When BIn3P4 (space group Amm2, orthorhombic) is calculated with PET-MAD-S 1.6 (machine-learned potential), the cell volume per atom is 21.8 Å³/atom.
When BrClSr (space group P4/nmm, tetragonal) is calculated with PET-MAD-S 1.6 (machine-learned potential), the cell volume per atom is 31.1 Å³/atom.
When TaNb2Pd3 (space group P4/mmm) is calculated with MACE-MPA-0 (machine-learned potential), the cell volume per atom is 16.3 Å³/atom.
When As4MgSi2Zn (space group Pc, monoclinic) is calculated with HSE06 hybrid DFT, the cell volume per atom is 22.6 Å³/atom.
When NaAsS2 (space group Cc) is calculated with PET-OMat-S (machine-learned potential), the cell volume per atom is 24.9 Å³/atom. Experimentally, NaAsS2 (P21/c) has a volume of 23.13 Å³/atom (diffraction).
When Cu4S3Se3Zr2 (space group Cm, monoclinic) is calculated with r2SCAN meta-GGA, the cell volume per atom is 20.2 Å³/atom.
We ran DFT (PBEsol) on BiO2 (space group C2/c, monoclinic) (-2.4% uniaxial strain along [100]) and found that its cell volume per atom is 14.0 Å³/atom. In experiments on unstrained BiO2 (C2/c), the volume is 13.98 Å³/atom (diffraction).
When HfVSe2Te2 (space group P2/m) is calculated with rVV10, the cell volume per atom is 26.3 Å³/atom.
We ran DFT (PBEsol) on Bi2In7P3Sb2 (space group R3m, rhombohedral) and found that its cell volume per atom is 31.3 Å³/atom.
We ran PET-OMAD-S (machine-learned potential) on BaO2 (space group C2/m) and found that its cell volume per atom is 16.2 Å³/atom. Experiment gives BaO2 (I4/mmm) a volume of 16.33 Å³/atom (diffraction).
When Pt4Ru2Sc3Zr3 (space group I4/mmm, tetragonal) is calculated with r2SCAN meta-GGA, the cell volume per atom is 17.7 Å³/atom.
We ran DFT (PBEsol) on AlN6Sc2Y3 (space group C2/m, monoclinic) and found that its cell volume per atom is 12.4 Å³/atom.